Calculated properties

crystal  space group  system  measured  method  remark  result
Ag3Hg  Pm-3m  on the lattice of Ti3Hg  -  PBEsol  -  density of states within about 0.2 eV of the Fermi level 0.251 states/eV per atom; mean Fermi velocity 13.31 10⁵ m/s; shear modulus (Hill average) 33.82 GPa; Young's modulus (Hill average) 93.74 GPa; elastic constant C11 159.8 GPa; elastic constant C12 125.0 GPa
InP  -  under +1.2% shear between [110] and [001]  unstrained InP (sphalerite, F-43m): band gap = 1.35 eV (at Γ)  r²SCAN  -  calculated band gap 0.99 eV
ordered ZrSi0.5Ge0.5  Pmmm  -  -  r²SCAN  without LO-TO splitting  highest zone-center phonon frequency 323 cm⁻¹
CaZrSb2Si2  Imm2  -  -  PBEsol  doubtful: it includes the strain energy of another functional's geometry  formation energy -0.22 eV per atom
BaPbNb2O6  P4mm  -  -  MACE-MPA-0 (machine-learned potential)  -  bulk modulus 156 GPa
perovskite EuTiO3  Pm-3m  -  EuTiO3 (perovskite, slightly tetragonal at low temperature, I4/mcm): saturation moment per atom = 1.346 μB (powder, SQUID magnetometry)  PBE  -  net magnetic moment 1.40 μB per atom
GaSe  -  sheet  -  PBE+D4  -  ionization potential 5.84 eV
Ca2HgB2O6  R-3m  -  -  HSE06@PBE  -  calculated band gap 2.97 eV
ScCo4Si  P-6m2  (0001)-plane biaxial strain: -1.2%  -  PBEsol  -  density of states within about 0.2 eV of the Fermi level 1.222 states/eV per atom; spin polarisation near the Fermi level -55.64 %; largest spin moment on one atom 1.243 μB
C11b Ti2Pd  -  -  a = 3.09, c = 10.054 Å (X-ray powder diffraction)  PBE  -  lattice constant a 3.118 Å; lattice constant c 9.975 Å; density 6.925 g/cm³; mean distance to the nearest neighbour 2.748 Å
AuAg3  Pmmn  +2.4% uniaxial strain along [010]  -  LAK  -  density of states within about 0.2 eV of the Fermi level 0.220 states/eV per atom
GeBi3SbS7  P3m1  -  -  WC  -  calculated smallest direct gap 0.440 eV
AsSbSeTe2  -  nanosheet  -  PBE  -  mean distance to the nearest neighbour 2.902 Å; height between the outermost atoms 6.869 Å; lattice constant a 4.099 Å; mean distance from the As site to its 6 nearest neighbours 2.863 Å
GeSi4C4Sn  P3m1  -  -  GFN1-xTB (tight binding)  -  volume 13.6 Å³ per atom
VW2NbS8  Pmm2  +0.75% biaxial strain in the (010) plane  -  PBE+D3(BJ)  doubtful  density of states within about 0.4 eV of the Fermi level 0.436 states/eV per atom; spin polarisation near the Fermi level -4.00 %; largest spin moment on one atom 0.219 μB
SbTe4  P4/mcc  (001)-plane biaxial strain: -0.75%  -  PBE  -  strain normal to the (001) plane 0.430 %
HfGe  F-43m  -  -  HSE06@PBE  -  calculated smallest direct gap 0.625 eV
LiBiO3  R-3c  2.5 GPa  LiBiO3 (Pccn) at ambient pressure: optical gap = 1.8 eV (diffuse reflectance)  PBE0@PBE  -  calculated smallest direct gap 2.639 eV
Mg3H4O5  P-3m1  -  -  PBEsol+D3  -  mean electron effective mass 0.41 electron masses
GaB6As5Sb2  R3m  -  -  PET-MAD-S 1.6 (machine-learned potential)  -  lowest optical phonon at the zone centre (negative if imaginary) 49.12 cm⁻¹
AlTaO4  Cmmm  -  -  PBE  -  longest distance from Al to its first shell of neighbours 1.973 Å
NaHgAsS3  Cc  -  -  PBE  doubtful  hole mass (harmonic mean over directions) 1.794 m_e
ScPb2PS6  Fm-3m  -  -  PBEsol  -  formation energy -0.46 eV per atom
MoGeSi  Pnma  (001) plane strained biaxially by +2.4%, remaining dimensions unchanged  -  PBEsol  -  mean distance to the nearest neighbour 2.566 Å; shortest distance from Ge to its first shell of neighbours 2.533 Å; longest distance from Ge to its first shell of neighbours 3.028 Å
SrPb3  Pm-3m  (001)-plane biaxial strain: -2%  -  r²SCAN  -  mean in-plane stress, positive in tension -1.215 GPa
cubic Ag2O  -  +0.75% [110] uniaxial strain  unstrained Ag2O (Pn-3m): highest zone-centre phonon = 540 cm⁻¹ (powder, 300 K, far-infrared absorption)  PBEsol  without LO-TO splitting  highest zone-center phonon frequency 569 cm⁻¹
ZrWSe2Te2  P2/m  -  -  PBEsol  -  density of states within about 0.2 eV of the Fermi level 0.621 states/eV per atom; shear modulus (Hill average) 25.05 GPa; Young's modulus (Hill average) 60.58 GPa
ordered WSe1.75Te0.25  P3m1  (0001)-plane biaxial strain: -1%  -  PET-OMAD-S+D3(BJ) (machine-learned potential)  -  volume 19.0 Å³ per atom
ordered W0.25Mo0.75S2  Pmm2  (010)-plane biaxial strain: +1%  -  GFN1-xTB (tight binding)  doubtful: it relaxed to a cell whose proportions differ from the given one's by over 8%  hole mass (harmonic mean over directions) 0.900 m_e; energy relative to the unstrained cell 2.152 meV/atom; mean in-plane stress, positive in tension 1.936 GPa
BaSrTi2O6  P4mm  -0.8% [110] uniaxial strain  -  PBEsol  -  volume 12.2 Å³ per atom
CdSiN2  R3m  (0001)-plane biaxial strain: +0.5%  -  PBEsol  -  lowest optical phonon at the zone centre (negative if imaginary) 115.9 cm⁻¹
AlN  -  (0001)-plane biaxial strain: +1.5%  unstrained AlN (2H, P63mc): band gap = 6.2 eV (direct)  HSE06@PBE  -  calculated band gap 5.27 eV